Simulation summary

DFT (PBEsol) predicts that CuFeSe2 [P-42m] (-1.5% biaxial strain in the (001) plane) has an average volume per atom of 18.7 Å³/atom. Measurements on unstrained CuFeSe2 (P-42c) find a volume of 21.12 Å³/atom (diffraction).

DFT (PBEsol) predicts that HfC [#194] has an average volume per atom of 14.6 Å³/atom.

vdW-DF-cx gives LaSi2 [#139] (remark: doubtful: it includes the strain energy of another functional's geometry) a formation enthalpy of -0.25 eV atom⁻¹. In experiments on LaSi2 (I41/amd), the formation enthalpy is -44.4 kcal/mol, or -0.642 eV/atom (298 K).

DFT (PBE) predicts that SiC [#194] (-2% uniaxial strain along [11-20]) has a cell length c of 4.760 Å, a volumetric mass density of 3.981 g/cc, a mean nearest-neighbor separation of 2.022 Å, a shortest C nearest-neighbour distance of 2.022 Å, a d_max from C to its first coordination shell of 2.047 Å and a mean lateral strain ε_lat of 0.246 %. Experiment gives unstrained SiC (phase not stated) a density of 3.21 g/cm³ (300 K).

AM05 gives ZnMgO2 [P4/nmm] (remark: doubtful: it relaxed to a cell whose proportions differ from the given one's by over 8%) an average volume per atom of 13.0 Å³/atom.

DFT (PBEsol) gives Pt2PdNiGe4 [#6] an average DOS within approximately ±0.2 eV of the Fermi level of 0.313 states/eV per atom.

GW (G0W0 from PBEsol) gives YScNb2O8 [#1] (-1.5% uniaxial strain along [010], other dimensions held) a calculated min. direct gap of 4.371 eV.

SevenNet-l3i5 (machine-learned potential) gives Ru2NiAl3 [#65] (-0.75% biaxial strain in the (001) plane) an average volume per atom of 13.1 Å³/atom.

DFT (PBE) predicts that SrSbP [#129] has a calculated band gap Eg of 0.00 eV.

r2SCAN meta-GGA predicts that VTaO4 [Cmc21] (at 10 GPa) has a lattice parameter a of 3.604 Å, a length of lattice vector b of 15.11 Å, a cell length c of 4.979 Å, a volumetric mass density of 7.248 g/cc, a mean nearest-neighbor separation of 1.902 Å and an average V-site bond length (7 nearest neighbors) of 2.143 Å.

DFT (PBE) gives ordered RuGe0.5Si0.5 [#11] an average volume per atom of 14.4 Å³/atom.

MACE-MPA-0 (machine-learned potential) gives Au3Cu5Sb8 [#164] (-2% biaxial strain in the (0001) plane) an elastic strain energy of 5.883 meV/atom and a half-trace of the in-plane stress tensor (compression negative) of -2.116 GPa.

rSCAN predicts that fluorite-type LaH2 [Fm-3m] has a formation enthalpy of -0.75 eV atom⁻¹. In the lab, it shows a formation enthalpy of -190 kJ/mol.

DFT (PBEsol) gives FeB-type TiSi [#62] (+1.6% biaxial strain in the (010) plane) a calculated band gap Eg of 0.00 eV. In the lab, unstrained TiSi (Pnma) shows a band gap of 0 eV (metallic, no gap).

DFT (PBE) gives Sc2AlN3 [#139] (+2.4% biaxial strain in the (110) plane) a strain perpendicular to the (110) plane of -1.412 %.

HSE06 hybrid DFT gives WZ InAs a calculated min. direct gap of 0.474 eV. Experimentally, InAs (wurtzite, P63mc) has a band gap of 0.44 eV (nanostructure, 300 K, polarized photocurrent spectroscopy).

DFT (PBEsol) gives ordered Ga0.875Al0.125N [#156] (+2% biaxial strain in the (0001) plane, other dimensions held) an elastic strain energy of 12.56 meV/atom and a half-trace of the in-plane stress tensor (compression negative) of 8.744 GPa.

DFT-LDA gives InF3 [#221] (-3% biaxial strain in the (110) plane, other dimensions held) (remark: doubtful) a harmonic mean of the directional hole effective masses of 0.855 m₀.

HSE06@PBE predicts that a two-dimensional (2D) nanosheet of WSeTe (-1.2% biaxial strain in its plane) has a valence band maximum below the vacuum level of 4.90 eV.

r2SCAN meta-GGA predicts that LaBi3O8 [#8] (+4.5% biaxial strain in the (100) plane) (remark: doubtful) has a harmonic mean of the directional hole effective masses of 2.666 m₀ and an elastic strain energy of 32.59 meV/atom.

r2SCAN meta-GGA predicts that Sn5Pb3O8 [#99] (remark: doubtful: it includes the strain energy of another functional's geometry) has a formation enthalpy of -1.30 eV atom⁻¹.

PET-OMat-S (machine-learned potential) gives TaMoN2 [#174] (+3% uniaxial strain along [11-20]) an elastic strain energy of 9.302 meV/atom and a longitudinal stress in uniaxial tension (+) or compression (−) of 8.820 GPa.

DFT-LDA predicts that ordered MoS1.5Se0.5 [#156] has an average volume per atom of 17.5 Å³/atom.

DFT (PBEsol) predicts that NiFe [#99] (-0.5% biaxial strain in the (001) plane) has a net magnetization of 1.61 μ_B/atom. As measured, unstrained Fe0.5Ni0.5 (alloy, Fm-3m) has a saturation moment per atom of 1.69 μB (experimental value quoted from Swartzendruber et al.).

DFT (PBEsol) predicts that CaMg4Nd [R3m] has a lattice parameter a of 6.133 Å, a cell length c of 15.02 Å, a volumetric mass density of 2.866 g/cc and a mean nearest-neighbor separation of 3.237 Å.

DFT (PBE) predicts that NiCo2S4 [#227] (+1.5% biaxial strain in the (001) plane, other dimensions held) has an average DOS within approximately ±0.4 eV of the Fermi level of 0.574 states/eV per atom.

DFT (PBE) predicts that a two-dimensional (2D) nanosheet of BiTeI (remark: doubtful) has a valence band maximum below the vacuum level of 5.66 eV.

r2SCAN meta-GGA predicts that TiTaNb2Ru4 [#38] has a d_max from Ta to its first coordination shell of 3.302 Å.

DFT (PBEsol) predicts that delta3-MoN (-0.75% biaxial strain in the (0001) plane) has an average volume per atom of 9.7 Å³/atom. In the lab, unstrained MoN (P63mc) shows a volume of 10.01 Å³/atom (diffraction).

RPBE predicts that MgScYO4 [#39] (at 6 GPa) has a calculated band gap Eg of 3.69 eV.

r2SCAN meta-GGA gives HfTiNbN3 [#156] (-1.6% biaxial strain in the (0001) plane) an average DOS within approximately ±0.2 eV of the Fermi level of 0.393 states/eV per atom.

DFT (PBE) gives a two-dimensional (2D) nanosheet of SrSbSe2Br an E_vac − EF of 4.61 eV.